Calculated properties

At the hybrid DFT (HSE06) level, the (10-10) surface of 2H-SiC in P63mc (8.0 Å film, hydrogen-capped) shows a calculated smallest valence-to-conduction band gap at the same k-point of 4.223 eV. Experiment gives bulk SiC (3C, F-43m) a smallest direct gap of 6.0 eV (298 K). At the RPBE level, the (10-10) surface plane of 2H-InAs (14.9 Å thick film) shows a calculated smallest valence-to-conduction band gap at the same k-point of 0.582 eV. When InAs (wurtzite, P63mc) is measured, the band gap is 0.44 eV (nanostructure, 300 K, polarized photocurrent spectroscopy). At the HSE06@PBE level, the (110) surface plane of stishovite (SiO2) (8.9 Å thick film) shows a calculated smallest valence-to-conduction band gap at the same k-point of 5.595 eV. Experimentally, bulk SiO2 (P42/mnm) has an optical gap of 8.75 eV (single crystal, 290 K, optical absorption threshold). According to HSE06@PBE, the (010) surface plane of ordered Hf0.5Zr0.5O2 in Pc, monoclinic (10.1 Å thick film) has a calculated smallest valence-to-conduction band gap at the same k-point of 5.302 eV. According to PBE+D3(BJ), the (11-20) surface plane of wurtzite LiCl (5.9 Å thick film) has a calculated smallest valence-to-conduction band gap at the same k-point of 5.776 eV. Measurements on bulk LiCl (rock-salt, Fm-3m) find a band gap of 9.5 eV (approximate). At the PBE+D3(BJ) level, a two-dimensional crystal of ordered Cd0.5Zn0.5Cl2 in C2/m, monoclinic (1 ML) shows a calculated smallest valence-to-conduction band gap at the same k-point of 4.126 eV. According to GLLB-SC, the (100) surface plane of matlockite-type BaFI (11.5 Å thick film) has a calculated smallest valence-to-conduction band gap at the same k-point of 6.925 eV. At the PBEsol+D3 level, SiGe2N4 in P21/m, monoclinic shows a calculated smallest valence-to-conduction band gap at the same k-point of 2.975 eV. According to hybrid DFT (HSE06), a sheet of Bi4O4Cl3Br in Amm2 (1 layer) has a calculated smallest valence-to-conduction band gap at the same k-point of 3.664 eV. According to MS2, a two-dimensional crystal of GaS in P63mc, hexagonal (2 layers thick) has a calculated smallest valence-to-conduction band gap at the same k-point of 2.746 eV. In experiments on bulk GaS (hexagonal, P63/mmc), the smallest direct gap is 3.05 eV. At the r2SCAN+D3(BJ) level, BiSbSe2Te in R3m, rhombohedral shows a calculated smallest valence-to-conduction band gap at the same k-point of 0.542 eV. When BiSbSe2Te (tetradymite solid solution, R-3m) is measured, the band gap is 0.3 eV (77 K, scanning tunneling spectroscopy). At the HSE06@PBE level, the (100) surface of CsAuO in Cmcm (11.6 Å film) shows a calculated smallest valence-to-conduction band gap at the same k-point of 2.239 eV. According to rSCAN, the (10-11) surface of CaMg2Sb2 in P-3m1 (7.1 Å film) has a calculated smallest valence-to-conduction band gap at the same k-point of 1.369 eV. According to DFT (LDA), the (11-20) surface plane of InGaZnO4 in R3m, rhombohedral (6.6 Å thick film) has a calculated smallest valence-to-conduction band gap at the same k-point of 1.795 eV. As measured, bulk InGaZnO4 (R-3m) has a band gap of 3.5 eV (single crystal). According to r2SCAN+rVV10, a sheet of Sn3GeSe4 in Cm (1 layer) has a calculated smallest valence-to-conduction band gap at the same k-point of 0.740 eV. According to HSE06+D3(BJ), the (11-20) surface plane of ordered AlP0.75As0.25 in R3m, rhombohedral (3.9 Å thick film) has a calculated smallest valence-to-conduction band gap at the same k-point of 3.020 eV. According to DFT-PBE, MgCdTe2 in R3m has a calculated smallest valence-to-conduction band gap at the same k-point of 1.238 eV. According to hybrid DFT (HSE06), KLaHf2O6 in I-42m, tetragonal has a calculated smallest valence-to-conduction band gap at the same k-point of 5.750 eV. According to DFT-PBEsol, the (11-20) surface plane of InN (3.5 Å thick film) has a calculated smallest valence-to-conduction band gap at the same k-point of 1.289 eV. Measurements on bulk InN (P63mc) find a band gap of 0.7 eV (approximate). At the hybrid DFT (HSE06) level, the (0001) surface plane of 4H-Ge (H-terminated 20.0 Å slab) shows a calculated smallest valence-to-conduction band gap at the same k-point of 0.629 eV. According to r2SCAN+D3(BJ)-ATM, the (100) surface plane of Ga3PAs2 in Imm2, orthorhombic (8.0 Å thick film) has a calculated smallest valence-to-conduction band gap at the same k-point of 1.589 eV. At the HSE06@PBE level, the (100) surface plane of ordered GeS0.75Se1.25 in C2, monoclinic (5.1 Å thick film) shows a calculated smallest valence-to-conduction band gap at the same k-point of 1.524 eV. At the DFT (r2SCAN) level, the (001) surface of LuAgSe2 in P212121 (6.7 Å film) shows a calculated smallest valence-to-conduction band gap at the same k-point of 2.849 eV. At the DFT-PBEsol level, AlSnN2Br in I-4m2, tetragonal shows a calculated smallest valence-to-conduction band gap at the same k-point of 0.343 eV.